Simulation summary

When Sb2SiS5 (P21/c) is calculated with r2SCAN+rVV10, the atomic volume is 26.5 Å³ per atom.
When Mo3Al4B2 (#63) is calculated with r2SCAN, the atomic volume is 12.9 Å³ per atom.
We ran r2SCAN+rVV10 on VTe2 (#58) and found that its atomic volume is 26.2 Å³ per atom. In the lab, VTe2 (C2/m) shows a volume of 24.47 Å³/atom (diffraction).
We ran r2SCAN on ScZrFe4 (#216) and found that its atomic volume is 14.7 Å³ per atom.
When Ni3HfO5 (Pmn21) is calculated with r2SCAN+U, the atomic volume is 12.1 Å³ per atom.
When Tb2Mo2Fe15 (#166) is calculated with r2SCAN, the atomic volume is 14.1 Å³ per atom.
When Li2CuO2 (#71) is calculated with r2SCAN+U, the atomic volume is 9.7 Å³ per atom. Measurements on Li2CuO2 (Immm) find a volume of 9.85 Å³/atom (diffraction).
We ran r2SCAN+U on Li2Mn(CO3)2(O2) (#15) and found that its atomic volume is 10.3 Å³ per atom.
We ran r2SCAN+rVV10 on Mg2ZrSe4 (#65) and found that its atomic volume is 23.1 Å³ per atom.
When Ca6GaGeN2 (#225) is calculated with PBEsol, the atomic volume is 21.9 Å³ per atom.
We ran r2SCAN+rVV10 on ZnGa2HfS6 (#12) and found that its atomic volume is 21.5 Å³ per atom.
We ran r2SCAN+rVV10 on HfNb2O7 (Ima2) and found that its atomic volume is 12.2 Å³ per atom.